CsOsBr₆ (R3̄m, no. 166) (1 GPa) was studied in rSCAN, where its maximum local spin moment equals 2.057 Bohr magnetons.
Li₂MgCdP₂ (P4̄m2, no. 115) was studied in DFT-PBEsol, where its bulk modulus B0 equals 58 GPa.
ZnS (Pm-3m) was studied in rSCAN, where its N(E) within ~0.2 eV of EF equals 0.556 states/eV per atom and its ⟨vF⟩ equals 5.581 10⁵ m/s.
Within DFT-PBEsol, YAg₂In₂ (I4/mmm, no. 139) (remark: without LO-TO splitting) is found to have a top zone-centre optical mode of 205 cm⁻¹.
D03-ordered Fe₃Al was studied in DFT-PBEsol, where its magnetic moment per atom equals 1.45 μB/atom. In the lab, it shows a saturation moment per atom of 1.3 μB.
Fr₂PdF₆ (Fm3̄m, no. 225) was studied in DFT (r2SCAN), where its cell volume per atom equals 21.5 Å³ per atom.
Mg₄ZrScFe₂Rh₈ (I4/mmm, no. 139) was studied in PET-OMat-S (machine-learned potential), where its cell volume per atom equals 15.1 Å³ per atom.
PdAs₂O₆ (P3̄1m, no. 162) ((101̄0) biaxial strain, ε = -0.5%) was studied in DFT (r2SCAN), where its cell volume per atom equals 10.5 Å³ per atom.
PbGe₅ (P2₁/m, no. 11) was studied in DFT-PBEsol, where its N(E) within ~0.4 eV of EF equals 0.110 states/eV per atom.
Within DFT-PBEsol, Al₃BAs₄ (R3m, no. 160) is found to have a cell volume per atom of 20.6 Å³ per atom.
Within MACE-MPA-0 (machine-learned potential), Sr2FeMoO6 (P4/mmm) (P4/mmm order with 33% unlike pairs) is found to have a configurational energy (Fm3̄m ordering taken as zero) of 25.64 meV/atom.
Within PET-MAD-S 1.6 (machine-learned potential), TiNbGaC (Pm) is found to have a bulk modulus B0 of 155 GPa.
Fr2HfH6 (P-3m1) was studied in SG4 (remark: doubtful), where its electron effective mass m* equals 0.87 m0.
Fe₂P₂O₇ (C2/m, no. 12) (+1% strain along [010], no Poisson relaxation) was studied in DFT-PBEsol (remark: doubtful: the gap is so narrow that the bands may be inverted), where its hole effective mass (harmonic mean over directions) equals 5.186 m0.
Al3Se2S (C2/m) (C2/m order) was studied in PET-MAD-S 1.6 (machine-learned potential), where its cell volume per atom equals 18.7 Å³ per atom.
TiCoNi₂ (P4/mmm, no. 123) ((001) biaxial strain, ε = -2%) was studied in DFT-PBEsol, where its magnetic moment per atom equals 0.18 μB/atom.
Within DFT-PBEsol, LiNbO3-type ZnGeO₃ (R3c, no. 161) is found to have a cell volume per atom of 9.6 Å³ per atom.
PdSnTeSe3 (P21) (+2% uniaxial strain along [010]) was studied in DFT (r2SCAN), where its cell volume per atom equals 26.9 Å³ per atom.
LaCrCl₂F₄ (I4/mmm, no. 139) ((001) biaxial strain, ε = +2%) was studied in hybrid DFT (HSE06), where its computed band gap equals 4.17 eV.
K₂SrTa₂O₇ (I4/mmm, no. 139) (uniaxial strain ε = -3% along [110]) was studied in DFT-PBEsol, where its cell volume per atom equals 14.1 Å³ per atom. Experimentally, unstrained K2SrTa2O7 (I4/mmm) has a volume of 14.42 Å³/atom (diffraction).
Within BEEF-vdW, Pt5Au3 (R-3m) (remark: doubtful) is found to have a N(E) within ~0.2 eV of EF of 0.932 states/eV per atom.
Within DFT (r2SCAN), LiLuPdGe (F4̄3m, no. 216) is found to have a c44 of 65.51 GPa, a Poisson's ratio (Voigt–Reuss–Hill average) of 0.314, a polycrystalline P-wave velocity of 4.166 km/s, a transverse wave speed cT in a polycrystalline solid of 2.171 km/s and a Debye temperature from elastic wave velocities of 284.5 K.
Within SevenNet-0 (machine-learned potential), CaInAlSe4 (I-4) (remark: doubtful: it relaxed to a cell whose proportions differ from the given one's by over 8%) is found to have a lowest zone-center optical phonon frequency (negative if imaginary) of 53.45 cm⁻¹.
Within hybrid DFT (HSE06), Rb₂LaReN₄ (I4̄, no. 82) (1 GPa) (remark: doubtful: two programs disagree under PBEsol) is found to have a smallest first-neighbour distance of nitrogen of 1.815 angstrom and a maximum distance from N to its first-shell neighbors of 1.815 angstrom.